PW91 gives Ti2BiNaO6 (space group P4mm) (remark: doubtful: it relaxed to a cell whose proportions differ from the given one's by over 8%) a heat of formation of -2.6 eV per atom.
DFT-LDA gives Ti2HfPb3O9 (space group Cmmm) a heat of formation of -2.8 eV per atom.
GGA-PBE gives Sc3TaO7 (space group C2221) a heat of formation of -3.3 eV per atom.
GGA-PBEsol predicts that Zr3NbSi4 (space group Pmmm) has a heat of formation of -0.6 eV per atom.
GGA-PBEsol gives Ba2LaTaO6 (space group C2/m) a heat of formation of -3.2 eV per atom.
GGA-PBE gives NbRuO4 (space group Cmmm) a heat of formation of -1.8 eV per atom.
GGA-PBEsol predicts that ReWCo2O8 (space group P2) (remark: doubtful: it includes the strain energy of another functional's geometry) has a heat of formation of -1.5 eV per atom.
DFT-LDA gives Bi2Sb2P3Br3 (space group Cm) (remark: doubtful: it includes the strain energy of another functional's geometry) a heat of formation of -0.1 eV per atom.
PBE+U predicts that V2HgO4 (space group I4_1/a) has a heat of formation of -2.0 eV per atom.
PET-MAD-S 1.6 (machine-learned potential) predicts that InAl3Cd2Se8 (space group C2) has a heat of formation of -0.9 eV per atom.
GGA-PBEsol gives GaInSc2O6 (space group R3) a heat of formation of -2.7 eV per atom.
rev-vdW-DF2 gives Ge2ZnO3 (space group C2/m) (remark: doubtful: it includes the strain energy of another functional's geometry) a heat of formation of -1.3 eV per atom.
PET-OMat-S (machine-learned potential) gives Nb2W2C3 (space group I4/mmm) a heat of formation of -0.2 eV per atom.
PET-OMat-S (machine-learned potential) predicts that SnBa (space group Cmcm) has a heat of formation of -0.7 eV per atom.
GGA-PBE gives Ru2Au2CdGe (space group P-6m2) a heat of formation of 0.3 eV per atom.
In the lab, NiSi (Pnma) shows a formation enthalpy of -21.41 kcal/mol (298 K). LAK gives MnP-type NiSi (space group Pnma) (remark: doubtful: it includes the strain energy of another functional's geometry) a heat of formation of -0.3 eV per atom.
GGA-PBE predicts that Ta2S5 (space group I4/mmm) has a heat of formation of -0.5 eV per atom.
DFT-LDA predicts that HgMgCl2Br2 (space group Cm) (remark: doubtful: it includes the strain energy of another functional's geometry) has a heat of formation of -1.3 eV per atom.
PBE+D3(BJ) predicts that TiZrHf2S8 (space group P2/m) has a heat of formation of -1.6 eV per atom.
MACE-MPA-0 (machine-learned potential) predicts that ZrHfSr2O6 (space group I4/m) has a heat of formation of -3.5 eV per atom.
GGA-PBEsol gives MgCsCl3 (space group P6_3/mmc) a heat of formation of -2.0 eV per atom.
GGA-PBEsol predicts that GeSi2O6 (space group C2) (remark: doubtful: it includes the strain energy of another functional's geometry) has a heat of formation of -2.4 eV per atom.
revPBE gives Hf2TiC2N (space group P3m1) a heat of formation of -1.2 eV per atom.
Experiment gives TaYO4 (M' monoclinic, P2/c) a formation enthalpy of -3.571 eV/atom (powder, 298 K, oxide melt solution calorimetry with literature oxide enthalpies). GGA-PBE predicts that TaYO4 (space group P-4m2) (remark: doubtful: it includes the strain energy of another functional's geometry) has a heat of formation of -3.0 eV per atom.
GGA-PBEsol predicts that Mg2CdCu3O6 (space group R32) has a heat of formation of -1.3 eV per atom.
PET-OMat-S (machine-learned potential) gives Pt3PdGeSi3 (space group Pm) a heat of formation of -0.6 eV per atom.
GGA-PBEsol predicts that Sn2Pb3Se5 (space group C2/m) has a heat of formation of -0.5 eV per atom.
PET-OMat-S+D3(BJ) (machine-learned potential) predicts that AlGa4In3Se8 (space group P3m1) has a heat of formation of -0.5 eV per atom.
PET-OMat-S (machine-learned potential) predicts that Nb2HfCN2 (space group P-3m1) has a heat of formation of -1.1 eV per atom.
GGA-PBEsol predicts that AlInO3 (space group Imma) has a heat of formation of -2.3 eV per atom.
GGA-PBEsol predicts that Al3Ti2C4 (space group P6_3/mmc) has a heat of formation of -0.4 eV per atom.
GGA-PBE gives Nb2ScNaO6 (space group P4/mmm) a heat of formation of -2.5 eV per atom.